Computed values

dimolybdenum nitride in I41/amd, No. 141, uniaxial strain ε = +0.75% along [100] by rev-vdW-DF2 → DOS near EF (about ±0.2 eV) 0.612 states/eV per atom
iron sesquioxide in R-3c, No. 167, uniaxial strain ε = +1% along [11-20] by PBE → a 4.767 Å, length of lattice vector c 13.31 Å, calculated density 6.022 g/cm^3, mean distance to the closest neighbouring atom 1.894 Å, shortest O–neighbor distance in the first coordination shell 1.891 Å, first-shell O bond distance (max.) 1.971 Å [lab value: unstrained Fe2O3 (haematite (α), R-3c): density = 5.3 g/cm³; unstrained Fe2O3 (hematite (corundum type), R-3c): a = 5.027, c = 13.732 Å (synchrotron powder XRD refinement)]
CdHgSe2 in P-4m2, -0.5% biaxial strain in the (001) plane by PBEsol (remark: without LO-TO splitting) → maximum zone-center phonon frequency (no LO-TO splitting) 181 cm^-1
h-BN in P63/mmc, at 2 GPa by GW (G₀W₀@LDA) → calculated direct band gap 4.720 eV [lab value: BN (hexagonal layered, P63/mmc): smallest direct gap = 6.36 eV (film, 300 K, photocurrent excitation spectroscopy)]
PdSeS in P21/c, No. 14, uniaxial strain ε = -0.5% along [001] by rVV10 → a 5.735 Å, lattice constant b 5.829 Å, length of lattice vector c 7.619 Å, calculated density 5.672 g/cm^3, mean distance to the closest neighbouring atom 2.324 Å, shortest S–neighbor distance in the first coordination shell 2.138 Å
MnCoNi6 in P4/mmm, -0.8% biaxial strain in the (001) plane by PBE → DOS near EF (about ±0.2 eV) 1.125 states/eV per atom, spin polarization P close to the Fermi level -60.99 %, maximum local spin moment 3.148 μB
hafnium titanium nitride (Hf2TiN3) in P-3m1, No. 164 by LAK (remark: doubtful: it includes the strain energy of another functional's geometry) → formation enthalpy -1.79 eV per atom
SiSn in F-43m by PBE0 → calculated band gap Eg 1.69 eV
InSe, sheet by HSE06@PBE → calculated direct band gap 2.469 eV
Ti2CoPtSi2 in P21/m, +3.6% uniaxial strain along [100] by PBEsol → first-shell Si bond distance (max.) 2.740 Å, mean transverse strain ε_trans -0.983 %
cadmium(II) chloride in Fm-3m, No. 225 by LDA → formation enthalpy -1.06 eV per atom [lab value: CdCl2 (C19, R-3m): formation enthalpy = -389 kJ/mol (298 K)]
magnesium zinc selenide (MgZnSe2) in R-3m, No. 166, uniaxial strain ε = -2% along [0001] by PBEsol → strain energy 3.301 meV per atom, uniaxial stress (+ tensile, − compressive) -2.103 GPa
scandium indium aluminum nitride (ScIn2AlN4) in C2/m, No. 12 by revTPSS → me* 0.17 m₀
In2Ga2AsSb3 in R3m, No. 160 by MACE-MPA-0 (machine-learned potential) → G_VRH 20.87 GPa, E_VRH 54.33 GPa, C11 79.20 GPa, C12 30.73 GPa, C13 26.35 GPa, C33 85.07 GPa
SnSiS2Se2, two-dimensional structure, in-plane εxx = εyy = +6% by r²SCAN+D3(BJ) (remark: doubtful) → EA 6.13 eV
CdZn4S5 in P3m1, +2% biaxial strain in the (0001) plane, other dimensions held by PBEsol → me* 0.17 m₀